Within MS2, zinc-blende BP (F-43m) is found to have an elastic constant C33 of 370 GPa, an elastic constant C44 of 204 GPa and an elastic constant C66 of 204 GPa. Measurements on it find a C44 of 160 GPa (zincblende, 298 K, Brillouin scattering).

Within CAM-B3LYP, monoclinic CsLaP4O12 (P21, monoclinic) (structure from r2SCAN relaxation) is found to have a theoretical least direct gap of 10.19 eV.

antifluorite dilithium selenide was studied in PET-OMATPES (a learned potential that was trained on r²SCAN), at its own relaxed structure and not DFT's, where its volume equals 17.7 Å³ per atom. Measurements on it find a volume of 18.05 Å³/atom (diffraction).

wulfenite (lead(II) molybdate) (I41/a, tetragonal) was studied in PBE+U, where its elastic constant C33 equals 84.6 GPa, its elastic constant C44 equals 22.7 GPa and its elastic constant C66 equals 32.4 GPa. As measured, it has a C33 of 91.7 GPa (single crystal), a C44 of 26.4 GPa (wulfenite, single crystal, 298 K) and a C66 of 33.7 GPa (experiment of Coquin 1971).

Within r²SCAN+D3, α-aluminium oxide is found to have a volume of 8.4 Å³ per atom. Measurements on it find a volume of 8.50 Å³/atom (diffraction).

orthorhombic calcium tin oxide (CaSnO3) (Pnma, orthorhombic) was studied in vdW-DF3-opt2, where its lattice constant a equals 5.711 Å, its lattice constant b equals 7.914 Å and its lattice constant c equals 5.521 Å. In experiments on CaSnO3 (Pnma), a = 3.92 Å (perovskite, cubic or pseudocubic cell, on the paper's own axes).

Within GGA-PBE, Eu9MgB20O41S2 (P63/m) is found to have a spin moment of Eu of 6.34 μB.

Within revPBE+D3, monoclinic molybdenum oxide dichloride (MoOCl2) (C2/m, monoclinic) is found to have a volume of 18.7 Å³ per atom.

Within rev-vdW-DF2, tetragonal GdAg2 (I4/mmm, tetragonal) is found to have a lattice constant a of 3.744 Å and a lattice constant c of 9.284 Å. In experiments on GdAg2 (I4/mmm), a = 3.728, c = 9.296 Å (MoSi2 type, X-ray diffraction).

Within BEEF-vdW, NaBH4 (P42/nmc) is found to have a bulk modulus of 19 GPa. Experiment gives NaBH4 (P42/nmc) a bulk modulus of 22.2 GPa (tetragonal).

Within revPBE+D3, orthorhombic diruthenium trisilicide (Ru2Si3) (Pbcn, orthorhombic) is found to have a formation energy of -0.76 eV per atom.

rock-salt tantalum monocarbide was studied in OFR2, where its formation energy equals -0.68 eV per atom. Measurements on it find a formation enthalpy of -146.4 kJ/mol (single crystal, 298 K).

Within r²SCANh, PbBiO2Cl (Cmcm) is found to have a lattice constant a of 5.634 Å, a lattice constant b of 12.496 Å and a lattice constant c of 5.574 Å. As measured, PbBiO2Cl (Cmcm) has a = 5.627, b = 12.425, c = 5.575 Å (diffraction, on the paper's own axes).

Within GGA-PBE, monoclinic Sr2CaWO6 (P21/c, monoclinic) is found to have a lattice constant a of 5.796 Å, a lattice constant b of 5.932 Å, a lattice constant c of 10.101 Å and a cell angle β of 125.18 degrees. In experiments on it, a = 5.77, b = 5.854 Å (powder X-ray diffraction, on the paper's own axes).

Within HSE06+D3, zinc(II) oxide (ZnO) is found to have a lattice constant a of 3.226 Å and a lattice constant c of 5.180 Å. Measurements on it find a = 3.24, c = 5.196 Å (wurtzite).

Ba2YCu4O8 (Cmmm) was studied in r²SCAN+U, where its lattice constant a equals 3.859 Å, its lattice constant b equals 27.271 Å and its lattice constant c equals 3.867 Å. Measurements on it find a = 3.842, c = 27.235 Å (orthorhombic Y124, Ammm, ceramic, Ammm setting, X-ray diffraction, on the paper's own axes).